First-principles data

PET-OMAD-S (machine-learned potential) gives MgPd<sub>2</sub>Y in Fm-3m (remark: without LO-TO splitting) an ω<sub>max</sub>(Γ) of 236 cm⁻¹.
DFT (PBEsol) gives AsIn<sub>4</sub>N<sub>2</sub>P in Pm (+6.75% shear strain between [010] and [001]) (remark: without LO-TO splitting) an ω<sub>max</sub>(Γ) of 492 cm⁻¹.
PBEsol+D3(BJ) gives BiO<sub>4</sub>Rb<sub>2</sub>Sb in C2 an average electronic part of the relative permittivity of 3.847 and a long-wavelength index of refraction (isotropic average) of 1.961.
MS0 gives GeLi<sub>2</sub>S<sub>2</sub>Se<sub>2</sub>Sr in C2 an average volume per atom of 22.8 Å3/atom.
DFT (PBEsol) predicts that ordered Cs<sub>0.5</sub>Rb<sub>1.5</sub>AuBi in Pm (remark: doubtful) has an average electronic part of the relative permittivity of 8.489 and a long-wavelength index of refraction (isotropic average) of 2.914.
MACE-MPA-0 (machine-learned potential) predicts that AlAs<sub>3</sub>BiGa in C222<sub>1</sub> has a wavenumber of the lowest-lying optical phonon at the Brillouin zone centre (negative if imaginary) of 28.83 cm⁻¹.
hybrid DFT (HSE06) gives In<sub>2</sub>O<sub>3</sub> in C2/m a computed smallest direct gap of 2.592 eV. When In2O3 (cubic, Ia-3) is measured, the band gap is 2.8 eV (direct).
DFT (r2SCAN) gives hexagonal B<sub>2</sub>V a c-axis resistivity–mean free path product of 6.166 10⁻¹⁶ Ω m².
hybrid DFT (HSE06) predicts that ordered CuGaSe<sub>1.5</sub>Te<sub>0.5</sub> in C2 has a computed bandgap of 1.31 eV.
DFT (r2SCAN) gives MgScAuCu in F-43m (on the lattice of MgScIrCu) a computed bandgap of 0.00 eV.
DFT (PBEsol) predicts that CaO<sub>4</sub>Sc<sub>2</sub> in Fd-3m has an average volume per atom of 13.1 Å3/atom. When CaO4Sc2 (Pnma) is measured, the volume is 12.20 Å³/atom (diffraction).
SevenNet-0 (machine-learned potential) predicts that ScSe in P-6m2 has an average volume per atom of 21.0 Å3/atom. In experiments on ScSe (Fm-3m), the volume is 20.09 Å³/atom (diffraction).
DFT (PBEsol) gives K<sub>2</sub>O<sub>2</sub>Sr in P-3m1 a CBM effective mass of 0.31 m_e.
optB88-vdW predicts that ordered In<sub>0.5</sub>Al<sub>0.5</sub>Zn in P4/mmm has an average volume per atom of 18.8 Å3/atom.
PET-OMat-S (machine-learned potential) gives Ag<sub>2</sub>BeS<sub>4</sub>Si in I-4 a c<sub>44</sub> of 24.15 GPa, a Poisson's ratio (Voigt–Reuss–Hill average) of 0.347, an isotropic aggregate V<sub>P</sub> of 4.936 km/s, a v<sub>t</sub> (polycrystal) of 2.386 km/s and a Debye temperature Θ<sub>D</sub> from the average sound velocity of 297.0 K.
DFT (PBEsol) gives CuAgAl2O4 in P-6m2 (1 + 1 superlattice) an average electronic part of the relative permittivity of 5.835, a mean phonon thermal conductivity κ<sub>ph</sub> at a temperature of 300 K of 39.59 W/m·K, a basal-plane (⊥ c) lattice thermal conductivity at T = 300 K of 43.59 W/m·K, a phonon thermal conductivity along the c-axis at 300 K of 31.59 W/m·K, a κ<sub>l</sub>,avg (300 K, no isotope scattering) of 40.02 W/m·K and a long-wavelength index of refraction (isotropic average) of 2.416.
DFT (r2SCAN) predicts that GeIrLa in P4/nmm has an enthalpy of formation of -0.87 eV/atom.
DFT (PBEsol) gives KMg<sub>4</sub>Sb<sub>3</sub> in R-3m (+3% biaxial strain in the (0001) plane) an E<sub>strained</sub> − E<sub>unstrained</sub> of 12.90 meV/atom and a mean in-plane stress σ<sub>∥</sub> (positive = tensile) of 2.185 GPa.
DFT (LDA) predicts that BAl3Sb4 in R3m (at 1 GPa) has a computed bandgap of 0.00 eV.
PBEsol+DMFT predicts that F<sub>6</sub>LaRh in R-3 has a largest persistent d-electron local moment in the paramagnet of 0.000 μ_B and a maximum equal-time d-shell moment of 0.782 μ_B.
DFT (PBEsol) gives AsIn<sub>3</sub>PSb in Cm a Debye temperature Θ<sub>D</sub> from the average sound velocity of 234.9 K.
PET-OMAD-S (machine-learned potential) predicts that AsBi<sub>4</sub>PSSe<sub>3</sub> in Cm has a Hill shear modulus of 18.88 GPa, a Young's modulus E in the Hill approximation of 48.45 GPa, an ω<sub>max</sub>(Γ) of the simulation cell of 319.8 cm⁻¹, an E<sub>mix</sub> (ref. Bi<sub>4</sub>As<sub>2</sub>Se<sub>3</sub>S and Bi<sub>4</sub>P<sub>2</sub>Se<sub>3</sub>S, both Cm) of 3.488 meV/atom, a Poisson's ratio (Voigt–Reuss–Hill average) of 0.283 and an isotropic aggregate V<sub>P</sub> of 2.830 km/s.
DFT (LDA) gives ordered Mg<sub>0.2</sub>Cd<sub>0.8</sub>Te in R3m (+2.25% uniaxial strain along [1-100], other dimensions held) an E<sub>strained</sub> − E<sub>unstrained</sub> of 3.549 meV/atom and a σ (uniaxial, tension positive) of 1.455 GPa.
PBEsol+SOC predicts that Rh<sub>6</sub>VW in P4/mmm has an electronic density of states near the Fermi level (within about 0.2 eV) of 0.691 states/eV per atom.